Comparing methods with experiment: lattice constant c

low-temperature phase MnBi (P63/mmc)
- calculated, DFT (r2SCAN): 6.095 Å
- lab: 6.12 Å (NiAs type)

YCuAs2 (P4/nmm)
- calculated, DFT (PBE): 9.885 Å
- calculated, DFT (PBEsol): 9.697 Å
- calculated, DFT (r2SCAN): 9.921 Å
- lab: 9.881 Å (293 K, diffraction)

W2MnB2 (P4/mbm)
- calculated, DFT (PBEsol): 3.156 Å
- lab: 3.16 Å (diffraction)

Re3N (P-6m2)
- calculated, DFT (r2SCAN): 7.122 Å
- calculated, DFT (PBEsol): 7.108 Å
- lab: 7.154 Å
- lab: 7.152 Å (synchrotron powder X-ray diffraction)

LaCu2Ge2 (I4/mmm)
- calculated, DFT (r2SCAN): 10.16 Å
- calculated, DFT (PBE): 10.25 Å
- calculated, DFT (PBEsol): 10.09 Å
- lab: 10.17 Å (CeAl2Ga2 type)

AgAlS2 (P3m1)
- calculated, DFT (r2SCAN): 6.852 Å
- calculated, hybrid DFT (HSE06): 6.858 Å
- calculated, DFT (PBEsol): 6.754 Å
- lab: 6.84 Å (diffraction)

Rb6OBr4 (R-3c)
- calculated, DFT (PBE): 16.76 Å
- calculated, DFT (r2SCAN): 16.61 Å
- lab: 16.466 Å (diffraction)

BaGaBO3F2 (P63/m)
- calculated, DFT (r2SCAN): 9.576 Å
- calculated, DFT (PBEsol): 9.484 Å
- lab: 9.62 Å (diffraction)

SrMg3SiN4 (I41/a)
- calculated, BLYP: 13.68 Å
- calculated, DFT-LDA: 13.4 Å
- calculated, hybrid DFT (HSE06): 13.52 Å
- calculated, DFT (r2SCAN): 13.54 Å
- calculated, DFT (PBE): 13.63 Å
- lab: 13.512 Å (293 K, diffraction)

LiSrCrF6 (P-31c)
- calculated, PBE+U: 10.53 Å
- lab: 10.34 Å (powder X-ray diffraction)

Bi2O3 (P-4b2)
- calculated, DFT (r2SCAN): 5.445 Å
- lab: 5.63 Å (diffraction)

LaFeGe3 (I4mm)
- calculated, DFT (r2SCAN): 9.964 Å
- calculated, DFT (PBEsol): 9.876 Å
- lab: 9.979 Å (single crystal, 300 K, single-crystal X-ray diffraction)
- lab: 9.985 Å (powder X-ray diffraction)
- lab: 9.973 Å (295 K, diffraction)